Computed values

r2SCAN, corrected for spin-orbit coupling gives tetragonal CsAuCl3 perovskite [I4/mmm, #139] a ΔEf of -1.3 eV atom⁻¹.

SCAN predicts that SrAl2O4 [P21, #4] has a ΔEf of -3.4 eV atom⁻¹. As measured, it has a formation enthalpy of -2338.9 kJ/mol, or -3.463 eV/atom (α, 298 K).

DFT (PBE) gives thortveitite-type Mn2P2O7 a ΔEf of -2.0 eV atom⁻¹.

HSE06 hybrid DFT predicts that double perovskite La2MgTiO6 has a ΔEf of -3.4 eV atom⁻¹.

RPA gives orthorhombic PdS2 [Pbca, #61] (r2SCAN+rVV10 optimized structure) a ΔEf of -0.3 eV atom⁻¹. Experimentally, it has a formation enthalpy of -18.7 kcal/mol (298 K).

HSE06+D3 gives α-CeC2 a ΔEf of -0.3 eV atom⁻¹. As measured, it has a formation enthalpy of -97.1 kJ/mol (tetragonal, 298 K).

rev-vdW-DF2 gives MgCu2 Laves phase a ΔEf of -0.1 eV atom⁻¹. Measurements on it find a formation enthalpy of -34.79 kJ/mol, or -0.1202 eV/atom (powder, solution calorimetry in liquid aluminium).

DFT (PBE) gives cochromite (CoCr2O4) a ΔEf of -1.7 eV atom⁻¹. In the lab, CoCr2O4 (Fd-3m) shows a formation enthalpy of -1438 kJ/mol (298 K).